First-principles data

We ran PBEsol+D3(BJ) on a (0001)-oriented surface of quartz (SiO₂) (P3₂21, trigonal) (7.3 Å thick) (remark: doubtful: it includes the strain energy of another functional's geometry) and found that its specific surface energy is 2.5 J/m². In the lab, SiO2 (quartz, P3121) shows a mean surface energy of 0.78 J/m² (powder).
We ran SevenNet-0 (machine-learned potential) on Ni₂Fe₃ (C2/m, monoclinic) and found that its formation energy is 0.0 eV atom⁻¹.
We ran MACE-MPA-0 (machine-learned potential) on trigonal Te (P3₁21, trigonal) (remark: doubtful: it relaxed to a cell whose proportions differ from the given one's by over 8%) and found that its average volume per atom is 33 Å^3/atom. Experiment gives Te (P3121) a volume of 33.99 Å³/atom (diffraction).
We ran PBEsol on the AuCu3-type In₃Sc(111) surface (Pm3̄m, cubic) (5.1 Å thick) and found that its average nearest-neighbour interatomic distance is 2.999 Å, its film thickness (nucleus to nucleus) is 2.830 Å and its minimum distance between any two atoms is 2.999 Å.
We ran PBE on the (11-20) surface of HfZrCN (P3m1) (6.4 Å film) and found that its DOS within ~0.2 eV of EF is 0.521 states/eV per atom.
When the wurtzite ZnS(101̄0) surface (6.6 Å thick) is calculated with PBEsol, the calculated band-gap energy is 2.4 eV. In the lab, bulk ZnS (2H, P63mc) shows a band gap of 3.91 eV (2 K, gap at Gamma).
When ordered BiSbSe₀.₅Te₂.₅ (C2/m, monoclinic) is calculated with PET-MAD-S 1.6+D3(BJ) (machine-learned potential), the minimum optical phonon frequency ω_min at the Γ point (imaginary modes negative) is 37.47 cm⁻¹.
We ran PW91 on the (100) surface of rutile SnO2 (P42/mnm) (4.8 Å film) and found that its CBM depth below vacuum is 6.4 eV. In experiments on SnO2 (P42/mnm), the electron affinity is 4.8 eV.